Formula  Symmetry  System  measured  Theory  Remark  Ionization potential [eV]
IrSbS(1 1 0)  Pmn21, no. 31  12.1 Å thin film  -  DFT (PBE)  -  4.87
lonsdaleite (C)  -  (10-10) surface, film thickness: 17.4 Å, termination: H  -  vdW-DF  -  3.28
MgLiBi(1 1 0)  F-43m, no. 216  4.6 Å thin film  -  BLYP  doubtful: the cells may differ in a second way, such as a distortion that only some of them made, so their differences needn't come from the stated change  3.78
ordered GaTe0.25Se0.75  Cm, no. 8  freestanding sheet, 1-layer-thick film  -  r2SCAN meta-GGA  doubtful  5.89
wurtzite LiCl(11-20)  -  9.8 Å thin film  -  vdW-DF-cx  -  7.43
ordered AlAs0.5Sb0.5(11-20)  R3m, no. 160  10.5 Å thin film  -  DFT (PBEsol)  -  4.99
Ge5Si(0 1 0)  Imm2, no. 44  film thickness: 6.1 Å, termination: H  -  DFT (PBE)  -  4.76
YN(0 0 1)  Fm-3m, no. 225  9.6 Å thin film  -  DFT-LDA  -  3.44
Cd3Zn2S3Se2  R3m  (11-20) surface, 6.1 Å film  -  DFT-LDA  -  6.05
CdCl2-type CdBr2  -  freestanding sheet, 3 layers thick  -  HSE06 hybrid DFT  -  8.03
Cd2ZnS2Se(0 1 0)  Imm2, no. 44  6.1 Å thin film  -  DFT (PBE)  -  5.48
ordered Ga0.5Al0.5N(1 0 0)  Pmn21, no. 31  7.9 Å thin film  -  DFT (PBE)  -  5.71
HfZrTi2O8  Imm2  (010) surface, 10.1 Å film  -  SCAN  -  7.44
AuBr  P42/ncm, no. 138  freestanding sheet, 4 layers thick  -  HSE06@PBE  -  5.76
ordered GaP0.8As0.2(0 1 0)  Cm, no. 8  5.9 Å thin film  -  WC  -  5.37
Al3PAs2  I-4m2  (100) surface, 6.0 Å film  -  revPBE  -  5.34
Ge4H  -  freestanding sheet, F substituted for the outermost H atoms  -  DFT (PBEsol)  -  7.04
orthorhombic GeS  Pnma, no. 62  freestanding sheet, 3 layers thick  GeS (orthorhombic (GeS-type, Pnma)): ionisation energy 5.7 eV (photoemission)  DFT (PBEsol)  -  4.95
wurtzite Si0.5Ge0.5(10-10)  -  film thickness: 6.8 Å, termination: H  -  HSE06@PBE  -  4.91
Pt2S2SeTe(0 1 0)  Cm, no. 8  3.8 Å thin film  -  DFT (PBE)  -  4.79
monoclinic HfO2  P21/c  (010) surface, 5.2 Å film  -  HSE06@PBE  -  5.13
YSbI6  R3, no. 146  freestanding sheet, 2 layers thick  -  DFT-LDA  -  6.42
gamma-TaNO(1 1 0)  -  7.4 Å thin film  -  DFT (PBEsol)  -  6.51
stishovite (SiO2)  P42/mnm, no. 136  (1 0 1) surface, 4.5 Å thin film  SiO2 (amorphous): ionisation energy 9.4 eV  PBE+D4  -  7.80
RbScO2  R-3m  (11-20) surface, 9.6 Å film  -  DFT (PBE)  -  3.40
Zn6TeS2Se3  C2  (100) surface, 11.9 Å film  -  DFT (PBEsol)  -  5.48
GeBi2Te4  R-3m, no. 166  freestanding sheet, 1-layer-thick film  -  optB86b-vdW  -  5.33
Si3H  -  sheet, with Br for the outermost H  -  DFT (PBE)  -  5.28
ordered Si0.5Ge0.25Sn0.25(11-20)  P3m1, no. 156  film thickness: 8.1 Å, termination: H  -  DFT (PBE)  -  4.44
ordered In0.6Al0.4As(11-20)  R3m, no. 160  6.3 Å thin film  -  DFT-LDA  -  5.22
WSSe  -  freestanding sheet  -  r2SCAN meta-GGA  doubtful  5.98
ordered Ga0.75Al0.25As(0 1 0)  Cm, no. 8  4.0 Å thin film  -  PBE0@PBE  -  6.33